Q: What does PBEsol give for AgSbF4 (space group Cmmm)?
A: The volume is 17.2 Å³/atom.

When unstrained ZnS (P63mc) is measured, the volume is 19.81 Å³/atom (diffraction).
Task: estimate the r²SCAN result for 2H-ZnS (+1% biaxial strain in the (0001) plane).
Answer: volume 19.8 Å³/atom

Task: estimate the r²SCAN result for ordered Ti0.5Zr0.5N (space group P4/mmm, no. 123) (at 2 GPa).
Answer: volume 10.9 Å³/atom

Experimentally, unstrained Y2Ge2O7 (P43212) has a volume of 13.01 Å³/atom (295 K, diffraction).
Task: estimate the PET-MAD-S 1.6 (machine-learned potential) result for pyrochlore Y2Ge2O7 (space group Fd-3m, no. 227) (+2.4% uniaxial strain along [111]).
Answer: volume 11.2 Å³/atom

Task: estimate the WC result for cubic SrHfO3 (space group Pm-3m).
Answer: volume 13.8 Å³/atom

Task: estimate the PBEsol result for AlBN2 (space group R3m, no. 160) (-1% biaxial strain in the (0001) plane).
Answer: volume 8.1 Å³/atom

Task: estimate the r2SCAN+rVV10 result for HfSSe (space group P-3m1, no. 164).
Answer: volume 23.7 Å³/atom

Q: What does r2SCAN+rVV10 give for ordered Sn0.5Si0.5ZrO4 (space group Cmm2, no. 35)?
A: The volume is 11.2 Å³/atom.

Q: What does PET-OMat-S (machine-learned potential) give for Ti4Al2CN (space group P-3m1, no. 164) (+2.25% biaxial strain in the (0001) plane)?
A: The volume is 14.1 Å³/atom.

Task: estimate the MACE-MPA-0 (machine-learned potential) result for intermetallic CoAl (space group R-3m, no. 166) (R-3m order).
Answer: volume 12.2 Å³/atom

Q: What does revPBE give for the zirconium cobalt germanide Zr4Co7Ge6 (space group Im-3m, no. 229) (+0.5% uniaxial strain along [001])?
A: The volume is 14.7 Å³/atom.

Task: estimate the PBE+D3 result for In2AlSb2As (space group P3m1, no. 156).
Answer: volume 31.6 Å³/atom

In the lab, Li3OBr (Pm-3m) shows a volume of 13.35 Å³/atom (diffraction).
Task: estimate the r²SCAN result for antiperovskite Li3OBr (space group Pm-3m).
Answer: volume 12.4 Å³/atom

Task: estimate the PBE result for Rb3NaMg4F12 (space group Im-3m).
Answer: volume 13.7 Å³/atom

Task: estimate the PBEsol+D3(BJ) result for ordered Al0.5In0.5N (space group P-6m2, no. 187).
Answer: volume 16.4 Å³/atom

In the lab, Mo (Im-3m) shows a volume of 15.58 Å³/atom (diffraction).
Task: estimate the PBEsol result for Mo (space group Im-3m, no. 229).
Answer: volume 15.4 Å³/atom

Task: estimate the PBEsol result for intermetallic Mo9PtTiCu (space group P4mm, no. 99).
Answer: volume 15.1 Å³/atom

Task: estimate the PET-OMAD-S (machine-learned potential) result for ordered LiTa0.5Nb0.5O3 (space group R3, no. 146) (+1.2% biaxial strain in the (0001) plane).
Answer: volume 10.7 Å³/atom

Q: What does GFN1-xTB (tight binding) give for ordered Sn0.25Si1.25Ge0.5C (space group P3m1, no. 156)?
A: The volume is 15.1 Å³/atom.

Q: What does PBEsol give for Hf2GeO6 (space group I4/mmm) (at 8 GPa)?
A: The volume is 10.0 Å³/atom.

When unstrained CdGa2Se4 (I-4) is measured, the volume is 25.28 Å³/atom (diffraction).
Q: What does PBEsol give for defect chalcopyrite CdGa2Se4 (space group I-4, no. 82) (+1.5% biaxial strain in the (001) plane)?
A: The volume is 25.6 Å³/atom.

Q: What does r²SCAN give for the cadmium magnesium zinc oxide Cd3MgZn2O6 (space group P31m, no. 157) (-0.5% uniaxial strain along [11-20])?
A: The volume is 13.9 Å³/atom.

Task: estimate the PBEsol result for the barium iron tantalum oxide Ba2FeTaO6 (space group P4/mmm, no. 123) (-3% uniaxial strain along [110]) (remark: not the ground state).
Answer: volume 13.0 Å³/atom

Experimentally, unstrained BaTiO3 (Pm-3m) has a volume of 13.61 Å³/atom (diffraction).
Task: estimate the PET-MAD-S 1.6 (machine-learned potential) result for cubic BaTiO3 (space group Pm-3m) (+1.5% uniaxial strain along [001]).
Answer: volume 12.8 Å³/atom

Task: estimate the r²SCAN result for the hafnium tantalum nitride HfTaN2 (space group Amm2, no. 38).
Answer: volume 11.1 Å³/atom

Q: What does PBEsol+D3 give for CuAu-ordered Al0.5In0.5As (space group P-4m2, no. 115)?
A: The volume is 24.9 Å³/atom.

Q: What does PBEsol give for ordered Mg0.5Cd0.5Te (space group P-4m2, no. 115)?
A: The volume is 33.8 Å³/atom.

Q: What does PBE+U give for the lanthanum lutetium chromium oxide La2LuCr3O9 (space group P63cm, no. 185)?
A: The volume is 13.7 Å³/atom.

Task: estimate the MACE-MPA-0+D3(BJ) (machine-learned potential) result for the barium tin oxide Ba3Sn2O7 (space group I4/mmm, no. 139).
Answer: volume 15.7 Å³/atom

Task: estimate the PBEsol result for ordered GeZr0.5Hf0.5O3 (space group Pmm2, no. 25).
Answer: volume 13.6 Å³/atom

Q: What does PBEsol give for Pb3C2Ge (space group P3m1)?
A: The volume is 21.9 Å³/atom.

Q: What does PBE give for VNbCB (space group R3m, no. 160) (+2% uniaxial strain along [0001])?
A: The volume is 10.7 Å³/atom.